Simulation summary

formula; space group; system; theory; remark; result; measured
Cs3SbO4; Imm2; -; mBJ; -; electron effective mass m* 0.60 m0; -
Hf2ZrNbS8; P3m1; -0.8% uniaxial strain along [1-100]; r2SCAN+D3(BJ); -; "DOS near EF (about ±0.4 eV) 0.213 states/eV per atom; strain energy Es 0.673 meV atom⁻¹; uniaxial normal stress (compression negative) -1.167 GPa"; -
Lu2Fe17; R-3m; -; BEEF-vdW; -; "DOS near EF (about ±0.4 eV) 1.125 states/eV per atom; spin polarisation of the electronic states near the Fermi level -2.74 %; highest spin moment of any atom 2.499 μB"; -
strontium stannate; Imma; +3.6% uniaxial strain parallel to [010]; MACE-MPA-0 (machine-learned potential); -; "strain energy Es 9.836 meV atom⁻¹; uniaxial normal stress (compression negative) 6.096 GPa"; -
MgZn3Se2Te2; Cmmm; -; BEEF-vdW; -; "reflectance R at λ = 589 nm 40.78 %; index of refraction at 589 nm 4.239; optical constant k at λ = 589 nm 1.091; index of refraction at 193 nm 1.411; optical constant k at λ = 193 nm 1.744"; -
Mg3IrO6; R-3; ε_biax = +1% in the (0001) plane; PBEsol; -; "DOS near EF (about ±0.4 eV) 0.620 states/eV per atom; strain energy Es 1.382 meV atom⁻¹; average in-plane stress (σxx + σyy)/2 (tensile > 0) 2.225 GPa"; -
In4AuSb5; R-3m; -; PET-MAD-S 1.6 (machine-learned potential); -; B0 49 GPa; -
TiSiO4; Pmmm; -; PBEsol; -; computed minimum direct band gap 1.220 eV; -
TiWRu2Si4; P2/m; -; PBEsol; -; computed VBM–CBM gap 0.00 eV; -
Ti2FeCo; P4/mmm; -; SCAN; -; "DOS near EF (about ±0.2 eV) 0.523 states/eV per atom; mean magnitude of the group velocity on the Fermi surface 4.013 10⁵ m/s; spin polarisation of the electronic states near the Fermi level 57.17 %; highest spin moment of any atom 1.233 μB"; -
Hf4Nb4Mo; I4/mmm; +2.4% uniaxial strain parallel to [100]; PET-OMAD-S (machine-learned potential); -; volume 19.0 A^3/atom; -
Rb2K2AgAuP2; Pm; +0.75% biaxial strain in the (010) plane; HSE06; -; "longest Ag bond length in the first coordination shell 2.457 angstrom; (010) out-of-plane strain -0.637 %"; -
Zr3CuAs; Cmcm; -; BEEF-vdW; -; formation energy from the elements -0.39 eV atom⁻¹; -
Hf5Zr3Pt2Cu2; Cm; under 6 GPa; SG4; -; DOS near EF (about ±0.4 eV) 0.656 states/eV per atom; -
chalcopyrite copper aluminum sulfide; I-42d; ε_biax = -2% in the (110) plane; r2SCAN; -; "median optical excitation energy 6.880 eV; strain energy Es 7.782 meV atom⁻¹; average in-plane stress (σxx + σyy)/2 (tensile > 0) -3.337 GPa"; -
C7H10O5; P1; -; rVV10; -; volume 8.3 A^3/atom; volume 8.71 Å³/atom (100 K, diffraction)
LuPd3B; Pm-3m; -; PBEsol; doubtful; volume 15.1 A^3/atom; volume 13.68 Å³/atom (diffraction)
Ne; Im-3m; +3% biaxial strain in the (001) plane; r2SCAN+D3(BJ); doubtful: two programs disagree under rVV10; mh* (harmonic average over directions) 5.990 m0; -
Mn2ZnGa; P4/mmm; -; r2SCAN; -; formation energy from the elements -0.16 eV atom⁻¹; -
CoAl6Ge2; P-6; -; r2SCAN; -; DOS near EF (about ±0.2 eV) 0.274 states/eV per atom; -
nickel(II) oxide; I4/mmm; spin spiral, turn angle 120°; rev-vdW-DF2; -; "highest spin moment of any atom 1.330 μB; energy relative to the FM-initialized state -185.1 meV per Ni atom"; NiO (Fm-3m): ordered moment 2 μB (for Ni, bulk)
MnFeSn; Pnma; -; PBEsol; -; "longitudinal sound velocity vl (polycrystalline) 4.780 km/s; polycrystalline shear wave velocity 2.376 km/s; θD from elastic constants 325.6 K"; -
C4H4GaI3N2; P-1; -; r2SCAN+D3(BJ); -; volume 19.5 A^3/atom; volume 19.56 Å³/atom (123 K, diffraction)
Nb6MoOs; Pmmm; -; r2SCAN; -; "mass density 10.26 g cm⁻³; average nearest-neighbour interatomic distance 2.795 angstrom; lattice constant a 3.237 angstrom; unit-cell edge length b 6.458 angstrom; c-axis length 6.532 angstrom; mean bond length between the Os site and its 8 nearest neighbours 2.780 angstrom"; -
YAl3O6; R-3; -; MS-B86bl; -; volume 10.7 A^3/atom; -
Sr2Ti2Sb2OF2; I4/mmm; ε_biax = +2.25% in the (001) plane; r2SCAN+SOC; -; volume 20.0 A^3/atom; -
C28H24N2O4S4; P-1; under 3 GPa; r2SCAN+rVV10; doubtful; mh* (harmonic average over directions) 6.481 m0; -
CaSnN2; P4/nmm; -; PBEsol; doubtful; "relative permittivity εr (electronic contribution, averaged over directions) 7.041; long-wavelength refractive index n∞ averaged over polarisation directions 2.654"; -
TiNb3SSe7; P3m1; -; r2SCAN+D3(BJ); -; DOS near EF (about ±0.4 eV) 0.487 states/eV per atom; -
K3Ba6SbAs2O3; C2/m; -; HSE06; -; formation energy from the elements -1.56 eV atom⁻¹; -
HfZr2NbS8; C222; -; MS2; -; DOS near EF (about ±0.4 eV) 0.379 states/eV per atom; -
nickel; -; +1.5% [111] uniaxial strain, lateral dimensions fixed; PBEsol; -; "DOS near EF (about ±0.2 eV) 1.708 states/eV per atom; mean magnitude of the group velocity on the Fermi surface 2.763 10⁵ m/s; spin polarisation of the electronic states near the Fermi level -80.19 %; highest spin moment of any atom 0.616 μB; strain energy Es 2.773 meV atom⁻¹; uniaxial normal stress (compression negative) 5.882 GPa"; unstrained Ni (Fm-3m): ordered moment 0.62 μB (for Ni, neutron scattering)